Computed values

[PBE0@PBE] lithium calcium aluminum fluoride [P312], (11-20) facet, 5.0 Å slab: computed energy band gap = 9.13 eV; vs experimental value: bulk LiCaAlF6 (P-31c): optical gap = 10.7 eV (optical absorption edge)
[HSE06@PBE] alpha-lithium oxide, (111) facet, 10.7 Å slab: computed energy band gap = 4.31 eV; vs experimental value: bulk Li2O (Fm-3m): optical gap = 6.6 eV (optical absorption)
[HSE06@PBE] monoclinic GaTe [C2/m]: computed energy band gap = 1.27 eV; vs experimental value: band gap = 1.8 eV (layered, 0 K)
[GGA-PBE] CdZnGa4O8 [C2/m]: computed energy band gap = 0.75 eV
[HSE06] ordered Cd0.5Hg0.5S [P3m1], (11-20) facet, 6.2 Å slab: computed energy band gap = 2.65 eV
[rSCAN] γ-TaNO, (100) facet, 12.4 Å slab: computed energy band gap = 2.61 eV; vs experimental value: bulk TaNO (C2/m): optical gap = 2.15 eV (roughly, at an unstated temperature)
[GGA-PBEsol] wurtzite Si0.5Ge0.5 [P63mc], (11-20) facet, 5.9 Å thick hydrogen-passivated film: computed energy band gap = 2.09 eV; vs experimental value: Si0.5Ge0.5 (alloy, amorphous): optical gap = 1.43 eV (film, hydrogenated a-Si,Ge:H, about 50 at.% Ge, magnetron sputtered, Tauc plot)
[HSE06@PBE] MgBrI [P3m1], sheet, 1 layer: computed energy band gap = 4.50 eV
[GGA-PBEsol] Al2Ga2P2AsSb [Cm], (010) facet, 4.0 Å slab: computed energy band gap = 1.70 eV
[HSE06@PBE] aluminum tantalate [P2/c], (001) facet, 7.3 Å slab: computed energy band gap = 4.86 eV
[GGA-PBEsol] ordered GaAs0.8Sb0.2 [Cm] (remark: doubtful: the gap is so narrow that the bands may be crossed or inverted): computed energy band gap = 0.13 eV
[PBEsol+D3(BJ)] ordered Sn0.5Si0.5O2 [Pmn21], (100) facet, 5.9 Å slab: computed energy band gap = 1.41 eV